{"formula": "Ge₅Se₆", "sg": "#12", "xc": "DFT (PBEsol)", "intrinsic resistivity at 300 K [μΩ-cm]": 105.2}
{"formula": "AgCu₂SbS₄", "sg": "#121", "xc": "r2SCAN+rVV10", "modulus of rigidity [GPa]": 20, "Young's modulus E [GPa]": 56}
{"formula": "kesterite CZGeS", "case": "temperature: 600, bands: hse06, carriers: electrons, doping: 19", "xc": "derived from AMSET without the carriers' screening of phonons (r2SCAN's bands fitted to HSE06's, with spin-orbit coupling), and from the phonons' Boltzmann equation (r2SCAN)", "peak n-type ZT at 600 K with the lattice thermal conductivity scaled from 300 K": 0.108}
{"formula": "Rb₂CdSnTe₄", "sg": "#121", "xc": "DFT (r2SCAN)", "bulk modulus B [GPa]": 17}
{"formula": "V2Co3Ga3", "sg": "Immm", "xc": "DFT-LDA", "theoretical Eg [eV]": 0.00}
{"formula": "Hf2Zr3N4", "sg": "C2/m", "xc": "r2SCAN, intrinsic part, bands filled at 300 K", "spin Hall conductivity σSH from the r2SCAN meta-GGA [ħ/e S/cm]": -332, "collinear spin Hall conductivity from r2SCAN with spins parallel to the spin current [ħ/e S/cm]": 197}
{"formula": "AgZnPS₄", "sg": "#33", "observed": "optical gap = 2.76 eV (at an unstated temperature)", "xc": "TASK", "theoretical Eg [eV]": 3.23}
{"formula": "LaMn2P2", "sg": "I4/mmm", "xc": "r2SCAN, with independent particles", "k_film(365 nm)": 2.09, "film n at 365 nm": 2.71}
{"formula": "AsS2", "sg": "C2", "xc": "hybrid DFT (HSE06)", "theoretical Eg [eV]": 2.68}
{"formula": "CaHf(BO₃)₂", "sg": "#148", "xc": "DFT (r2SCAN)", "theoretical Eg [eV]": 5.71}
{"formula": "Al2SiO5", "sg": "Pnnm", "observed": "band gap = 9.2 eV (andalusite, 300 K, normal-incidence specular reflectance)", "xc": "hybrid DFT (HSE06)", "theoretical Eg (direct) [eV]": 6.83}
{"formula": "lithium trichlorostannate", "sg": "#161", "xc": "hybrid DFT (HSE06)", "theoretical Eg (direct) [eV]": 4.74, "theoretical Eg (with SOC) [eV]": 4.68, "crystallographic density Dx [g/cc]": 2.91, "E_compound − E_competing phases [meV atom⁻¹]": 7}
{"formula": "Y₂AgZn₁₆", "sg": "#160", "xc": "r2SCAN, Reuss's bound at 300 K", "bulk modulus in the Reuss approximation at T = 300 K from the r2SCAN meta-GGA [GPa]": 88.4}
{"formula": "Si₂Se", "sg": "#59", "xc": "r2SCAN+rVV10", "magnetic moment per atom [μB/atom]": 0.00}
{"formula": "Mg₂Ge₃O₈", "sg": "#212", "xc": "G0W0 with spin-orbit coupling", "theoretical Eg [eV]": 6.38}
{"formula": "Nb₃Ir", "sg": "#223", "xc": "DFT (r2SCAN)", "heat of formation [eV/atom]": -0.49}